DFT results

* AlZrTaC3 (C2/m): SevenNet-0 (machine-learned potential) average volume per atom 11.5 A^3/atom
* Pb2SiN2Cl2 (C2/m), P = 2 GPa: DFT-PBEsol (remark: doubtful: it relaxed to a cell whose proportions differ from the given one's by over 8%) average volume per atom 19.3 A^3/atom
* SbOF (P21/c): PBEsol+D3 energy relative to the Pnma phase 0.66 meV per atom
* Li4TeSeO8 (Amm2), +1.5% biaxial strain in the (001) plane: SCAN electron effective mass 0.73 mₑ
* CdZnSnO4 (Pmma), -1.5% uniaxial strain along [001]: DFT-PBEsol E_strained − E_unstrained 1.102 meV per atom, uniaxial tensile stress (negative in compression) -1.677 GPa
* CdZnSSe (Pmm2), -0.8% biaxial strain in the (001) plane: HSE06@PBE calculated smallest valence-to-conduction band gap at the same k-point 1.752 eV [experimental value: Cd0.5Zn0.5S0.5Se0.5 (wurtzite, P63mc): band gap = 2.43 eV (film, 300 K, optical transmission)]
* LiMnPO4 (Pnma): MACE-MPA-0 (machine-learned potential) average volume per atom 11.3 A^3/atom [experimental value: volume = 10.81 Å³/atom (diffraction)]
* Mg4GaSb (R-3m): DFT-PBEsol (remark: doubtful) electronic DOS in a window of about ±0.2 eV centered on the Fermi energy 0.185 states/eV per atom
* Zr3N (R-3c): DFT-PBEsol softest optical mode frequency at q = 0 (negative if unstable) 108.1 cm-1
* Ga4TeSeS2, sheet: PBEsol+D3(BJ) calculated Eg 1.33 eV
* SbGa2P2As (Imm2): DFT-PBE electronic DOS in a window of about ±0.2 eV centered on the Fermi energy 0.425 states/eV per atom
* AgF (Fm-3m), in the unit cell of NaF: DFT-r2SCAN calculated Eg 0.00 eV [experimental value: unstrained AgF (phase not stated): band gap = 2.8 eV (single crystal, indirect)]
* InB5N6 (Cm): DFT-r2SCAN electron effective mass 0.64 mₑ
* Ga4SbAs3 (P-43m): DFT-r2SCAN ρ_calc 5.359 g/cm³, average nearest-neighbour interatomic distance 2.493 Å, lattice parameter a 5.787 Å, average distance from the Ga site to its 4 nearest neighbors 2.507 Å
* Mg2Zn2SSe3 (P3m1), under biaxial strain of +0.5% in the (0001) plane: PET-MAD-S 1.6 (machine-learned potential) E_strained − E_unstrained 0.393 meV per atom, mean in-plane stress (negative in compression) 0.527 GPa
* RuCu2Al6 (I4/mmm): vdW-DF-cx average volume per atom 16.6 A^3/atom
* SnGe2SiO8 (P2/m), +1% biaxial strain in the (001) plane: MACE-MPA-0 (machine-learned potential) E_strained − E_unstrained 2.142 meV per atom, mean in-plane stress (negative in compression) 3.421 GPa
* Li3Ag3Sn2 (R3m), +1% uniaxial strain along [1-100]: rSCAN calculated Eg 0.00 eV
* Na2S (P6_3/mmc): DFT-PBE (remark: doubtful: it includes the strain energy of another functional's geometry) energy relative to the Fm-3m phase 103.8 meV per atom
* WSeTe (P-3m1): rev-vdW-DF2 average volume per atom 23.0 A^3/atom
* Ge5Si7 (Pmm2): DFT-r2SCAN (remark: doubtful) electron effective mass 0.27 mₑ
* τ-Zr2Co21B6: DFT-PBE lattice parameter a 10.58 Å, ρ_calc 8.330 g/cm³, average nearest-neighbour interatomic distance 2.133 Å [experimental value: a = 10.597 Å (diffraction)]
* PbZrO3 (Pm-3m), at 5 GPa: WC average volume per atom 13.9 A^3/atom [experimental value: PbZrO3 (Pbam) at ambient pressure: volume = 14.25 Å³/atom (300 K, diffraction)]
* CuGaO2 (P4mm): PBE+D3(BJ) (remark: without LO-TO splitting) top zone-centre optical mode 512 cm-1 [experimental value: CuGaO2 (rhombohedral delafossite, R-3m): highest zone-centre phonon = 729 cm⁻¹ (Raman spectroscopy)]